Simulation summary

TM gives Ni2TaTiSi2 in Amm2 a mean atomic volume of 13.4 Å3/atom.
PET-OMat-S (machine-learned potential) gives TiZn2Si in P4/mmm a mean atomic volume of 14.4 Å3/atom.
DFT (PBEsol) predicts that Al6Pt in C2/m has a mean atomic volume of 15.5 Å3/atom.
r²SCAN+D3(BJ) predicts that strontium disulfide in Immm has a mean atomic volume of 26.3 Å3/atom.
When AgK3O2 (P212121) is measured, the volume is 21.24 Å³/atom (diffraction). DFT (PBEsol) predicts that AgK3O2 in Ibam has a mean atomic volume of 20.1 Å3/atom.
vdW-DF-C09 predicts that ZrHf3N in Pm-3m has a mean atomic volume of 17.9 Å3/atom.
PET-OMAD-S (machine-learned potential) gives PtIr2Ti3 in P4/mmm (biaxial ε∥ = -2.4%, (001) plane) a mean atomic volume of 14.4 Å3/atom.
DFT (PBEsol) gives Hf3GeO8 in Pmmm a mean atomic volume of 11.8 Å3/atom.
DFT (PBEsol) predicts that MgCaS2 in R-3m has a mean atomic volume of 19.8 Å3/atom.
r²SCAN+D3(BJ) predicts that Al2Mg2Te4Se in P-3m1 has a mean atomic volume of 28.3 Å3/atom.
optB88-vdW predicts that RbCdIrBr4Cl2 in C2 (+3.6% biaxial strain in the (100) plane) has a mean atomic volume of 33.4 Å3/atom.
As measured, unstrained As2Te3 (C2/m) has a volume of 28.35 Å³/atom (300 K, diffraction). r²SCAN+D3(BJ) predicts that alpha-arsenic(III) telluride (biaxial ε∥ = -1%, (001) plane) has a mean atomic volume of 28.7 Å3/atom.
CHGNet 0.3.0 (machine-learned potential) gives Ir3Ru2NiSc6 in C2/m a mean atomic volume of 16.6 Å3/atom.
HISS predicts that AlZn2 in C2/m has a mean atomic volume of 15.5 Å3/atom.
PET-OMat-S (machine-learned potential) gives Ge5Si in P3m1 a mean atomic volume of 23.2 Å3/atom.
HISS predicts that SnPb2Mg2S5 in R3m (-2.4% [0001] uniaxial strain) has a mean atomic volume of 22.2 Å3/atom.
DFT (r2SCAN) predicts that Mg2SrAsSb in P3m1 has a mean atomic volume of 27.7 Å3/atom.
DFT (r2SCAN) predicts that InAg5Sr in I-4m2 has a mean atomic volume of 21.0 Å3/atom.
r²SCAN+D3(BJ) predicts that Zn5S2Se2Te in I-4m2 has a mean atomic volume of 22.1 Å3/atom.
As measured, RuSc (Pm-3m) has a volume of 16.43 Å³/atom (diffraction). DFT (PBEsol) gives B2 RuSc a mean atomic volume of 15.9 Å3/atom.
BLYP predicts that YPt2Al3 in P6/mmm has a mean atomic volume of 18.6 Å3/atom.
DFT (PBEsol) predicts that PbZrO4 in I4_1/a has a mean atomic volume of 12.1 Å3/atom.
PET-OMAD-S+D3(BJ) (machine-learned potential) predicts that Al2SSe2 in Cc has a mean atomic volume of 22.3 Å3/atom.
r²SCAN+SOC predicts that TiVRuC in P-3m1 has a mean atomic volume of 11.9 Å3/atom.